Calculations on Sb4Te3Se3 (Cm) with DFT-r2SCAN yield a volume of 31.4 Å³ per atom.

Calculations on C3H9O3NS (P2_12_12_1) with r²SCAN+D4 yield a volume of 8.3 Å³ per atom. Experimentally, C3H9O3NS (P212121) has a volume of 8.73 Å³/atom (295 K, diffraction).

With DFT-r2SCAN, we obtain for Be2Ge2AsP3 (C2) a volume of 18.0 Å³ per atom.

With r²SCAN+U, we obtain for Li3FeO3 (Pnma) a volume of 9.9 Å³ per atom.

Calculations on InF3 (R-3c) with DFT-r2SCAN yield a volume of 14.8 Å³ per atom. When it is measured, the volume is 15.19 Å³/atom (diffraction).

With DFT-r2SCAN, we obtain for Cu2AlS3 (Cc) a volume of 18.1 Å³ per atom.

Calculations on Ag2BeSiTe4 (I-4) with r²SCAN+rVV10 yield a volume of 27.6 Å³ per atom.

Calculations on Nb3MnS6 (P6_322) with r²SCAN+rVV10 yield a volume of 18.1 Å³ per atom.

With DFT-r2SCAN, we obtain for Ba3FeNb2O9 (P-3m1) a volume of 13.7 Å³ per atom.

Calculations on RuVSb (P6_3/mmc) (nonmagnetic calculation) with DFT-r2SCAN yield a volume of 15.8 Å³ per atom.

Calculations on orthorhombic GeS with r²SCAN+rVV10 yield a volume of 21.1 Å³ per atom. Experiment gives it a volume of 20.48 Å³/atom (diffraction).

Calculations on D019 WCo3 (P63/mmc) with DFT-r2SCAN yield a volume of 11.5 Å³ per atom. In experiments on WCo3 (P63/mmc), the volume is 11.69 Å³/atom (diffraction).

With DFT-r2SCAN, we obtain for chalcopyrite CuGaSe2 (I-42d) a volume of 21.8 Å³ per atom. When it is measured, the volume is 21.76 Å³/atom (293 K, diffraction).

With DFT-r2SCAN, we obtain for TiPdGe (F-43m) a volume of 17.3 Å³ per atom. Experimentally, TiPdGe (P-62m) has a volume of 15.52 Å³/atom (293 K, diffraction).

With DFT-r2SCAN, we obtain for Mn3GeC (Pm-3m) a volume of 12.8 Å³ per atom. As measured, Mn3GeC (I4/mcm) has a volume of 11.68 Å³/atom (diffraction).

Calculations on Ni3Fe5 (Cmmm) with DFT-r2SCAN yield a volume of 11.4 Å³ per atom.

With r²SCAN+rVV10, we obtain for Ti2TaMo2 (I4/mmm) a volume of 16.4 Å³ per atom.

With DFT-r2SCAN, we obtain for SnZrSb (P4/nmm) a volume of 24.1 Å³ per atom.

Calculations on GaCo2Fe8 (C2/m) with DFT-r2SCAN yield a volume of 11.8 Å³ per atom.

Calculations on RuMg6O8 (Fm-3m) with DFT-r2SCAN yield a volume of 10.0 Å³ per atom.

Calculations on Ta3Se2 (I4/mmm) with r²SCAN+rVV10 yield a volume of 19.4 Å³ per atom.

With DFT-r2SCAN, we obtain for Ti5Sb (C2/m) a volume of 17.9 Å³ per atom.

With r²SCAN+U, we obtain for CuNa4O3 (Cc) a volume of 14.4 Å³ per atom.

With DFT-r2SCAN, we obtain for orthorhombic perovskite ZrCaO3 a volume of 12.9 Å³ per atom. In the lab, it shows a volume of 12.87 Å³/atom (diffraction).

With DFT-r2SCAN, we obtain for m-ZrO2 a volume of 11.8 Å³ per atom. Measurements on it find a volume of 11.73 Å³/atom (298 K, diffraction).

With DFT-r2SCAN, we obtain for antiperovskite ZnMn3N (Pm-3m) a volume of 12.3 Å³ per atom. Measurements on ZnMn3N (Pm-3m) find a volume of 11.88 Å³/atom (diffraction).

With DFT-r2SCAN, we obtain for CuPt7 (Fm-3m) a volume of 14.9 Å³ per atom. In experiments on CuPt7 (Fm-3m), the volume is 14.77 Å³/atom (diffraction).

Calculations on Al4FeTh (Cmcm) with DFT-r2SCAN yield a volume of 18.2 Å³ per atom.

With DFT-r2SCAN, we obtain for Sc3Ir2In3 (P-62m) a volume of 19.8 Å³ per atom.

With DFT-r2SCAN, we obtain for FeScGe2 (Pbam) a volume of 15.7 Å³ per atom.

With DFT-r2SCAN, we obtain for CuHfGe (I4/mmm) a volume of 15.9 Å³ per atom.

With DFT-r2SCAN, we obtain for PdCo3 (P6_3/mmc) a volume of 11.9 Å³ per atom.